Computed values

DFT-HSE06 predicts that LuSbO4 in I41/amd (on the lattice of LuVO4) (remark: doubtful: two programs disagree under PBEsol) has a theoretical smallest direct gap of 4.534 eV. DFT-HSE06 predicts that Rb2HgSe2 in C2/m, no. 12 (in the Cs2HgSe2 lattice) has a theoretical smallest direct gap of 2.333 eV and a hole mass (harmonic mean over directions) of 1.229 m_e. r²SCAN+rVV10 gives ilmenite-type MgGeO3 in R-3 (-0.5% uniaxial strain along [0001]) a theoretical smallest direct gap of 4.982 eV. When unstrained MgGeO3 (Pbca) is measured, the optical gap is 5.68 eV (polycrystal, 295 K, diffuse reflectance). HSEsol gives PbCdSnTe3 in P3m1, no. 156 (biaxial ε∥ = +2.4%, (0001) plane) a theoretical smallest direct gap of 0.832 eV.